Formula	Space group	measured	Functional	Remark	Result
K3Au3P2	R-3m	-	r²SCAN+rVV10	-	crystallographic density D$_x$ 6.16 g/cc; energy of cohesion 3.20 eV per atom
Sr2AlSbO6	I4/m	-	HSE	-	formation energy from the elements -2.59 eV per atom
CuI$_4$K	Cm	-	r²SCAN+rVV10	-	calculated VBM–CBM gap 0.00 eV
O$_6$Sn$_2$Zr	Pnnm	-	HSE	-	calculated VBM–CBM gap 3.61 eV
PON	P212121	-	HSE	without LO-TO splitting	ω$_{max}$(Γ) 1451 cm-1
CO$_4$Th	Amm2	-	r²SCAN+rVV10	-	V/N 11.7 Å³ per atom
NOPTh$_2$	Amm2	-	r²SCAN	-	optical dielectric constant calculated with r2SCAN 8.78
ordered GeI$_{0.5}$Cl$_{1.5}$	Pm	-	r²SCAN+rVV10 with independent particles and HSE06's gap	-	independent-particle electronic dielectric constant 4.99; Abbe number 13.4; spread in the absorption edge across light polarizations 0.49 eV; absorption coefficient at 589 nm 0.00 per μm
V4Ga3Al9	Pmm2	-	r²SCAN	-	transport spin polarization (negative if minority spins dominate) 0.0 %; ω$_p$,min over all directions 0.96 eV; intraband plasma frequency maximised over crystal directions 1.41 eV; ρλ 81.8 10⁻¹⁶ Ω m²; ρ$_{0λ}$ along the optimal transport axis 49.1 10⁻¹⁶ Ω m²; resistivity–mean free path product along the least favorable axis 126.2 10⁻¹⁶ Ω m²
ordered Zr$_{0.5}$Ti$_{0.5}$O$_2$	P2/c	Zr0.5Ti0.5O2 (alloy, Pbcn): band gap 3.65 eV (diffuse reflectance at room temperature)	G0W0@r²SCAN	-	minimum direct G0W0 band gap (r2SCAN starting point) 5.31 eV; difference between the direct and fundamental band gaps (G0W0 from r2SCAN) 0.34 eV
F$_6$HgSi	R$\bar{3}$	-	DD-RSH-CAM with spin-orbit coupling	-	calculated smallest vertical gap relative to the band gap E$_g$, both from DD-RSH-CAM 0.23 eV
MgRh4Al3	Im-3m	-	GGA-PBEsol	-	intrinsic (phonon-limited) resistivity along the easy transport direction at room temperature 2.97 μΩ-cm; maximum-to-minimum directional resistivity ratio 1.00; electron-phonon resistivity at 77 K in the Ziman approximation 0.33 μΩ-cm; temperature coefficient of resistivity (TCR) due to electron-phonon scattering at room temperature 0.39 % per K; Drude scattering time τ at room temperature 68.9 fs; PBEsol plasma energy 4.89 eV